First-principles data

BaTiNi2Sb2 (R3m) by MACE-MPA-0 (machine-learned potential) => volume 23.0 Å³ per atom
Ge2SiC (P3m1), at 16 GPa by r2SCAN => volume 15.5 Å³ per atom
Mo by PW91 => volume 15.8 Å³ per atom [experiment: volume = 15.59 Å³/atom (diffraction)]
La3Si2N3O4 (Immm), +0.75% (001) biaxial strain by vdW-DF-cx => volume 11.9 Å³ per atom